Calculated properties

[HSE] NiAs-type manganese monoxide: largest atomic moment = 4.23 μB, magnetisation = 0.00 T, lead of parallel spins over the best other order = -153 meV per magnetic atom [experiment: MnO (Fm-3m): ordered moment = 5 μB (for Mn, neutron diffraction)]
[r2SCAN+U] Li2V(PO4)F2 [P21/c] (remark: the magnetic order is undecided): largest atomic moment = 1.52 μB, magnetisation = 0.21 T, lead of parallel spins over the best other order = 0.0 meV per magnetic atom
[r²SCAN] MgTi2VN4 [P2/c]: largest atomic moment = 1.37 μB, magnetisation = 0.00 T, size of the spin polarisation at Fermi level = 0.00 %, lead of parallel spins over the best other order = -227 meV per magnetic atom
[r²SCAN] rhombohedral dichromium trisulfide (remark: the magnetic order is undecided): largest atomic moment = 2.65 μB, magnetisation = 0.00 T, lead of parallel spins over the best other order = -19 meV per magnetic atom [experiment: ordered moment = 1.36 μB (β, for Cr, 4.2 K, Cr II site)]
[r2SCAN+rVV10] CuCoIn2Se5 [P1] (remark: the magnetic order is undecided): largest atomic moment = 0.82 μB, magnetisation = 0.00 T, size of the spin polarisation at Fermi level = 20 %, lead of parallel spins over the best other order = 0.0 meV per magnetic atom
[r2SCAN+U] Fe21Ti9O40 [P1]: largest atomic moment = 3.73 μB, magnetisation = 0.99 T, lead of parallel spins over the best other order = -42 meV per magnetic atom
[r²SCAN] YV5Co3 [P3m1] (remark: the magnetic order is undecided): largest atomic moment = 1.46 μB, magnetisation = 0.06 T, size of the spin polarisation at Fermi level = 21 %
[r2SCAN+U] MnFe3F10 [C2/m]: largest atomic moment = 4.13 μB, magnetisation = 0.00 T, lead of parallel spins over the best other order = -81 meV per magnetic atom
[r²SCAN] Fe5Co2 [R-3m]: largest atomic moment = 3.00 μB, magnetisation = 2.50 T, size of the spin polarisation at Fermi level = 6 %, lead of parallel spins over the best other order = 200 meV per magnetic atom
[r2SCAN+U+rVV10] BiV3O6 [Pbcm]: largest atomic moment = 1.50 μB, magnetisation = 0.21 T, lead of parallel spins over the best other order = -18 meV per magnetic atom
[r²SCAN] ReFe [P4/nmm]: largest atomic moment = 2.76 μB, magnetisation = 1.20 T, size of the spin polarisation at Fermi level = 0.00 %, lead of parallel spins over the best other order = 13 meV per magnetic atom
[r²SCAN] tricobalt boride [Pnma]: largest atomic moment = 1.52 μB, magnetisation = 1.34 T, size of the spin polarisation at Fermi level = 62 % [experiment: ordered moment = 1.116 μB (for Co, saturation magnetization), saturation moment per atom = 0.84 μB (printed per 3d atom)]
[r²SCAN] TiMnH [R3]: largest atomic moment = 2.63 μB, magnetisation = 0.69 T, size of the spin polarisation at Fermi level = 22 %, lead of parallel spins over the best other order = 50 meV per magnetic atom
[r²SCAN] MnFe2B2 [Cmmm]: largest atomic moment = 3.30 μB, magnetisation = 1.77 T, size of the spin polarisation at Fermi level = 67 %, lead of parallel spins over the best other order = 45 meV per magnetic atom
[r2SCAN+U] Mn2Au2O5 [P21/m]: largest atomic moment = 2.70 μB, magnetisation = 0.00 T, lead of parallel spins over the best other order = -4 meV per magnetic atom
[r2SCAN+rVV10] FeSnSe3 [Cccm]: largest atomic moment = 3.20 μB, magnetisation = 0.00 T, size of the spin polarisation at Fermi level = 0.00 %, lead of parallel spins over the best other order = -355 meV per magnetic atom